Simulation summary

Q: What does r2SCAN give for In7RuSb8 (space group Fmm2) (close pair)?
A: The shortest Ru–Ru distance is 4.644 Å.

Task: estimate the r2SCAN result for the (11-20) Ti2Ge surface (space group P6_3/mmc) (13.4 Å film).
Answer: mean nearest-neighbour distance 2.627 Å, film thickness measured between the outermost atomic centers 11.64 Å and closest atom–atom distance 2.588 Å

Q: What does LDA give for FeSb2 (iron diantimonide) (space group Pnnm)?
A: The mean density of states in a window of roughly ±0.2 eV centred on EF is 0.486 states/eV per atom.

Q: What does r2SCAN+rVV10 give for the (110) MgSc3Ni2 surface (space group P4/mmm) (8.9 Å film)?
A: The surface formation energy is 1.41 J/m².

Task: estimate the HSE06 result for a Bi-on-Te substitution (site 4 of 4) in NbMo2ReTe8 (space group Pmm2) (1 in 32).
Answer: calculated maximum gap around the Fermi energy 0.670 eV and calculated HOMO-LUMO gap 0.000 eV

Task: estimate the r2SCAN result for the (001) Hf2NiC surface (space group Cmcm) (8.4 Å film).
Answer: electron work function 3.64 eV

Task: estimate the r2SCAN result for the (110) surface of ZnBr2 (space group I-42d) (6.1 Å film).
Answer: electron affinity χ 3.41 eV

Q: What does PBEsol give for the (101) TaV2Mn3 surface (space group P4/mmm) (8.3 Å film)?
A: The surface formation energy is 3.52 J/m².

Task: estimate the HSE06 result for a Pb-on-Ta substitution in ordered Ta0.5Nb0.5Ru3 (space group I4/mmm) (1 in 4).
Answer: mean density of states in a window of roughly ±0.4 eV centred on EF 0.845 states/eV per atom

Q: What does HSE06 give for Cd3HgGe2Te8 (space group C2)?
A: The mean atomic volume is 35.6 Å3/atom.

Q: What does PBEsol give for a Cd-on-Mn substitution in MnCo2Ge (space group Fm-3m) (12.5% Cd)?
A: The unit-cell parameter a is 5.684 Å, the average bond length at the dopant site (8 nearest neighbors) is 2.539 Å and the relative variation of the volume per atom is 1.639 %.

Q: What does PBEsol give for a Ni-on-Al substitution in ZnAl2Te4 (zinc aluminum telluride) (space group P-42m) (1 in 8) (remark: doubtful)?
A: The substitution energy is 2.10 eV.

Q: What does r2SCAN give for a neutral O interstitial in Ta2Fe3Co (space group R-3m) (24-atom cell)?
A: The maximum host-atom displacement Δr_max is 0.300 Å.

Task: estimate the optB88-vdW result for a nanosheet of Sn2PtS6 (space group C2/m) (1 layer).
Answer: calculated Eg 1.56 eV

Q: What does PET-OMAD-S (machine-learned potential) give for TiTa2W2Mo4 (space group C2/m)?
A: The mean atomic volume is 15.9 Å3/atom.

Task: estimate the HSE06 result for a neutral Al-on-Zr antisite defect in Zr2FeAl3 (space group R-3m) (24-atom cell).
Answer: mean density of states in a window of roughly ±0.4 eV centred on EF 0.395 states/eV per atom, spin polarisation near the Fermi level 15.31 %, net magnetic moment of the simulation cell (spin only) 9.268 μ_B and maximum site-projected spin moment 2.939 μ_B

Q: What does HSE06 give for Ti substituting for Sn in chalcopyrite ZnSnAs2 (space group I-42d) (25% Ti)?
A: The calculated maximum gap around the Fermi energy is 1.183 eV and the calculated HOMO-LUMO gap is 1.183 eV.
In the lab, undoped ZnSnAs2 (I-42d) shows a band gap of 0.7 eV (polycrystal, thermal gap from Arrhenius slope of high-temperature conductivity).

Task: estimate the r2SCAN+rVV10 result for a Sc-on-In substitution (site 1 of 2) in In3Te4 (space group R-3m) (8.33% Sc).
Answer: mean density of states in a window of roughly ±0.4 eV centred on EF 0.278 states/eV per atom

Task: estimate the PBEsol result for Ga5Al2N5AsP (space group Cm).
Answer: ΔH_mix relative to Ga5Al2N5P2 (Cm) and Ga5Al2N5As2 (Cm) 1.191 meV/atom

Q: What does HSE06 give for a N-on-O substitution (site 6 of 12) in gamma-copper molybdate (1 in 24) (remark: doubtful: it includes the strain energy of another functional's geometry)?
A: The substitution energy is 5.01 eV.

Q: What does mBEEF give for RuWO5 (space group Pmma) (remark: doubtful: it includes the strain energy of another functional's geometry)?
A: The E_form is -1.70 eV atom⁻¹.

Q: What does HSE12 give for the (110) surface of Zn2PAt (space group I-42d) (8.5 Å film)?
A: The E_vac − E_VBM is 6.33 eV.

Task: estimate the r2SCAN result for a neutral Ir monovacancy in Fe3Ir (space group Fm-3m) (32-atom cell, Ir-rich).
Answer: E_form 2.87 eV

Task: estimate the r2SCAN result for a neutral Ti monovacancy in TiRhP (space group P31m) (27-atom cell, from the pure elements).
Answer: E_form 2.86 eV

Task: estimate the HSE06 result for the (11-20) TiVMo2N4 surface (space group P3m1) (4.2 Å film).
Answer: electron work function 3.73 eV

Q: What does r2SCAN give for a (110) film of HfPd2In (about 10 Å thick, with Sn for the outermost In)?
A: The electron work function is 4.22 eV.

Q: What does HSE06 give for MgYCu2 (space group Fm-3m) (remark: doubtful: the k-mesh, or the interpolation on it, may be too coarse)?
A: The mean density of states in a window of roughly ±0.4 eV centred on EF is 0.623 states/eV per atom.

Q: What does HSE12s give for the (110) Fe2Co surface (space group I4/mmm) (7.9 Å film)?
A: The calculated Eg is 0.00 eV.

Q: What does LDA give for Ga5N4P (space group R3m)?
A: The mean density of states in a window of roughly ±0.4 eV centred on EF is 0.061 states/eV per atom.

Task: estimate the r2SCAN+D3(BJ)-ATM+SOC result for HfTi2TaN4 (space group P3m1).
Answer: mean density of states in a window of roughly ±0.4 eV centred on EF 0.365 states/eV per atom

Q: What does PET-OMat-S (machine-learned potential) give for a Bi-on-Ge substitution in cadmium metagermanate perovskite (1 in 8)?
A: The substitution energy is 2.40 eV.

Task: estimate the PET-OMat-S (machine-learned potential) result for Hf3Rh2PdAl3 (space group P-62m).
Answer: elastic tensor component C44 86.65 GPa, polycrystalline Poisson's ratio ν (Hill average) 0.333, vL (polycrystal) 4.610 km s⁻¹, transverse sound velocity vt of the polycrystalline aggregate 2.309 km s⁻¹ and ΘD (elastic) 298.8 K